Simulation summary

C1 La5 Se4 (I4) / r²SCAN / density of electronic states g(E) within roughly 0.2 eV on either side of the Fermi level: 0.492 states/eV per atom / Hill shear modulus: 38.86 GPa / Young's modulus E in the Hill approximation: 98.63 GPa / single-crystal elastic constant C11: 149.4 GPa / single-crystal elastic constant C12: 43.97 GPa / single-crystal elastic constant C13: 26.65 GPa
Ga4 Sc1 Zr1 (P6/mmm) / r²SCAN / density of electronic states g(E) within roughly 0.2 eV on either side of the Fermi level: 0.266 states/eV per atom
Lu2 S1 Te1 (P6_3/mmc) / LAK / density of electronic states g(E) within roughly 0.2 eV on either side of the Fermi level: 0.223 states/eV per atom
Pd3 S1 Se4 Te1 (P3m1) / DFT-LDA / density of electronic states g(E) within roughly 0.2 eV on either side of the Fermi level: 0.443 states/eV per atom
P3 S1 Sc4 (Cmmm) / r²SCAN / density of electronic states g(E) within roughly 0.2 eV on either side of the Fermi level: 0.212 states/eV per atom
O1 Pr1 Se2 V1 (C2/m), -1.5% (001) biaxial strain / r²SCAN / density of electronic states g(E) within roughly 0.2 eV on either side of the Fermi level: 0.261 states/eV per atom / near-EF spin polarization: 88.41 % / largest single-site spin moment (m_max): 1.898 Bohr magnetons
La3 Mg1 O1 (Pmmm) / optB86b-vdW / density of electronic states g(E) within roughly 0.2 eV on either side of the Fermi level: 1.020 states/eV per atom
In2 Te1 (Cm) / GGA-PBEsol (remark: doubtful) / density of electronic states g(E) within roughly 0.2 eV on either side of the Fermi level: 0.243 states/eV per atom
Ta2Au (I4/mmm) / TPSS / density of electronic states g(E) within roughly 0.2 eV on either side of the Fermi level: 0.600 states/eV per atom / Fermi velocity averaged over the Fermi surface: 5.688 10⁵ m/s
Ge1 Hf1 Ti1 (P4/nmm), +3% (110) biaxial strain / GGA-PBEsol / density of electronic states g(E) within roughly 0.2 eV on either side of the Fermi level: 0.774 states/eV per atom / energy relative to the unstrained structure: 28.19 meV atom⁻¹ / average in-plane stress (σxx + σyy)/2 (tensile > 0): 8.498 GPa
CsCl-type iron monoaluminide, -2% strain applied along the [110] axis / GGA-PBEsol / density of electronic states g(E) within roughly 0.2 eV on either side of the Fermi level: 1.089 states/eV per atom / Fermi velocity averaged over the Fermi surface: 3.171 10⁵ m/s / near-EF spin polarization: -71.92 % / largest single-site spin moment (m_max): 0.709 Bohr magnetons / energy relative to the unstrained structure: 4.150 meV atom⁻¹ / tension-positive uniaxial stress: -5.849 GPa; vs measured: unstrained FeAl (Pm-3m): ordered moment = 0 μB (for Fe)
digadolinium carbide (R-3m), -3% strain along the [0001] axis, no transverse cell relaxation / PBEsol+SOC / density of electronic states g(E) within roughly 0.2 eV on either side of the Fermi level: 0.639 states/eV per atom / largest single-site spin moment (m_max): 6.950 Bohr magnetons / largest magnitude of the atomic orbital moment μL: 0.006 Bohr magnetons
Fe3Co4Ga (P4/mmm) / mBEEF / density of electronic states g(E) within roughly 0.2 eV on either side of the Fermi level: 0.213 states/eV per atom / near-EF spin polarization: 51.95 % / largest single-site spin moment (m_max): 2.948 Bohr magnetons
Mn3 V4 (R-3m) / GGA-PBEsol / density of electronic states g(E) within roughly 0.2 eV on either side of the Fermi level: 0.616 states/eV per atom
Cu6 Ge1 Si1 (Pmm2), -2% strain applied along the [100] axis / optB88-vdW / density of electronic states g(E) within roughly 0.2 eV on either side of the Fermi level: 0.268 states/eV per atom
Ni4 Ta3 (I4/mmm), +1.6% (110) biaxial strain / r²SCAN / density of electronic states g(E) within roughly 0.2 eV on either side of the Fermi level: 0.466 states/eV per atom / energy relative to the unstrained structure: 9.058 meV atom⁻¹ / average in-plane stress (σxx + σyy)/2 (tensile > 0): 6.378 GPa
SnMoS2Se2 (Pm), at 2 GPa / r2SCAN+rVV10 / density of electronic states g(E) within roughly 0.2 eV on either side of the Fermi level: 0.307 states/eV per atom
C1 Fe2 La1 Zn2 (P4/mmm), cell parameters taken from LaRu2Zn2C / optB88-vdW / density of electronic states g(E) within roughly 0.2 eV on either side of the Fermi level: 0.968 states/eV per atom / near-EF spin polarization: -53.53 % / largest single-site spin moment (m_max): 1.942 Bohr magnetons
Ge7 Y3 (Cmmm), +3.6% (001) biaxial strain / TM / density of electronic states g(E) within roughly 0.2 eV on either side of the Fermi level: 0.377 states/eV per atom
B2 HfRu (Pm-3m), +1.5% uniaxial strain along [111] / BLYP / density of electronic states g(E) within roughly 0.2 eV on either side of the Fermi level: 0.278 states/eV per atom / Fermi velocity averaged over the Fermi surface: 6.007 10⁵ m/s / energy relative to the unstrained structure: 2.019 meV atom⁻¹ / tension-positive uniaxial stress: 2.405 GPa
Ba1 Co2 O6 Sr1 (P4/mmm), initial structure: P4/m / AM05 / density of electronic states g(E) within roughly 0.2 eV on either side of the Fermi level: 0.713 states/eV per atom / near-EF spin polarization: -74.27 % / largest single-site spin moment (m_max): 1.896 Bohr magnetons
P4 Sb1 Sc5 (R-3m), cell parameters taken from Y5P4Sb / MGGAC / density of electronic states g(E) within roughly 0.2 eV on either side of the Fermi level: 0.178 states/eV per atom
B2 Sc1 W1 (Amm2), cell parameters taken from TiWB2 / GGA-PBEsol / density of electronic states g(E) within roughly 0.2 eV on either side of the Fermi level: 0.309 states/eV per atom
Co2 Fe1 Ir2 Mn1 Pb2 (P-4m2), cell parameters taken from MnFeIr2Co2Ga2 / GGA-PBEsol / density of electronic states g(E) within roughly 0.2 eV on either side of the Fermi level: 1.191 states/eV per atom / near-EF spin polarization: -66.05 % / largest single-site spin moment (m_max): 3.249 Bohr magnetons
VTiTaGe3 (Imm2) / GGA-PBEsol / density of electronic states g(E) within roughly 0.2 eV on either side of the Fermi level: 0.794 states/eV per atom
Ag2 Br6 Ir1 (R-3), cell parameters taken from Ag2IrCl6 / HISS / density of electronic states g(E) within roughly 0.2 eV on either side of the Fermi level: 0.653 states/eV per atom
Y3Pd2In3 (P-62m), -2.4% biaxial strain in the (0001) plane / optB86b-vdW (remark: doubtful) / density of electronic states g(E) within roughly 0.2 eV on either side of the Fermi level: 0.699 states/eV per atom
Mg1 Pt2 (Fd-3m), cell parameters taken from MgNi2 / LAK / density of electronic states g(E) within roughly 0.2 eV on either side of the Fermi level: 0.528 states/eV per atom
WCoSi (F-43m) / r²SCAN / density of electronic states g(E) within roughly 0.2 eV on either side of the Fermi level: 1.375 states/eV per atom / Fermi velocity averaged over the Fermi surface: 2.330 10⁵ m/s
B2 La1 Ti2 (I4/mmm) / HSE / density of electronic states g(E) within roughly 0.2 eV on either side of the Fermi level: 0.311 states/eV per atom
Cr1 Mn1 Pt6 (P4/mmm) / DFT-LDA / density of electronic states g(E) within roughly 0.2 eV on either side of the Fermi level: 1.204 states/eV per atom / near-EF spin polarization: 52.29 % / largest single-site spin moment (m_max): 3.666 Bohr magnetons
S3 Se1 Zr2 (Fmm2), 16 GPa / r2SCAN+D3(BJ) / density of electronic states g(E) within roughly 0.2 eV on either side of the Fermi level: 0.371 states/eV per atom